hieratite (K2SiF6): theory against experiment

Band gap: calculated: HSEsol 9.75 eV; r2SCAN meta-GGA 8.60 eV; GW (G0W0 from PBE) 11.85 eV; r2SCAN+rVV10 8.70 eV; B3LYP 9.57 eV; mBJ 11.90 eV; BLYP 7.09 eV; r2SCAN0 11.36 eV; DFT-LDA 7.84 eV; DFT (PBE) 7.20 eV; GW (G0W0 from r2SCAN) 12.97 eV; PBE0 10.38 eV; HSE06 hybrid DFT 9.93 eV; DFT (PBEsol) 7.46 eV | expt.: 9.6 eV (optical gap, powder, 7.3 K, exciton peak in synchrotron VUV luminescence excitation spectrum)
Volume: calculated: SevenNet-l3i5 (machine-learned potential) 15.63 Å³/atom; DFT-LDA 13.05 Å³/atom; PBE+D3 14.97 Å³/atom; MS2 14.63 Å³/atom; DFT (PBEsol) 14.61 Å³/atom; HSE06 hybrid DFT 15.29 Å³/atom; SCAN 14.26 Å³/atom; r2SCAN meta-GGA 14.41 Å³/atom; r2SCAN0 14.28 Å³/atom; PET-OMat-S (machine-learned potential) 15.64 Å³/atom; optB86b-vdW 14.33 Å³/atom; RPBE 17.5 Å³/atom; DFT (PBE) 15.66 Å³/atom; PBE0 15.28 Å³/atom | expt.: 14.99 Å³/atom (diffraction); 14.95 Å³/atom (298 K, diffraction)
Formation energy: calculated: MS2 -3.046 eV/atom; DFT (PBE) -3.143 eV/atom; r2SCAN meta-GGA -3.418 eV/atom; SCAN -3.378 eV/atom; DFT (PBEsol) -3.191 eV/atom; HSE06 hybrid DFT -3.296 eV/atom; vdW-DF-cx -3.243 eV/atom; r2SCAN0 -3.506 eV/atom; SevenNet-0 (machine-learned potential) -3.127 eV/atom; SevenNet-l3i5 (machine-learned potential) -3.194 eV/atom; PET-MAD-S 1.6 (machine-learned potential) -3.441 eV/atom; PBEsol+D3 -3.368 eV/atom; DFT-LDA -3.383 eV/atom; PBE0 -3.303 eV/atom | expt.: -2956 kJ/mol, or -3.404 eV/atom (formation enthalpy, 298.15 K, National Bureau of Standards evaluated thermochemical data); -2966 kJ/mol, or -3.416 eV/atom (formation enthalpy, cubic)
Lattice constant a: calculated: r2SCAN meta-GGA 8.017 Å; DFT (PBEsol) 8.072 Å; DFT (PBE) 8.261 Å | expt.: 8.184 Å (hieratite, X-ray powder diffraction); 8.046 Å (diffraction); 8.13 Å (powder, Debye-Scherrer X-ray diffraction); 8.19 Å (J1_1 (K2PtCl6 type), diffraction)
Density: calculated: HSE06 hybrid DFT 2.66 g/cm³; r2SCAN meta-GGA 2.82 g/cm³; PBE0 2.66 g/cm³; DFT (PBEsol) 2.782 g/cm³; DFT (PBE) 2.574 g/cm³; r2SCAN0 2.85 g/cm³; vdW-DF-cx 2.74 g/cm³; r2SCAN+rVV10 2.93 g/cm³ | expt.: 2.665 g/cm³ (hieratite, synthetic); 2.67 g/cm³ (hieratite)
Highest zone-center phonon (calculated without LO-TO splitting): calculated: HSE06 hybrid DFT 737 cm⁻¹; r2SCAN+rVV10 735 cm⁻¹; r2SCAN meta-GGA 733 cm⁻¹; DFT (PBE) 692.4 cm⁻¹; DFT (PBEsol) 724.4 cm⁻¹ | expt.: 740 cm⁻¹ (powder, infrared absorption in Nujol mull)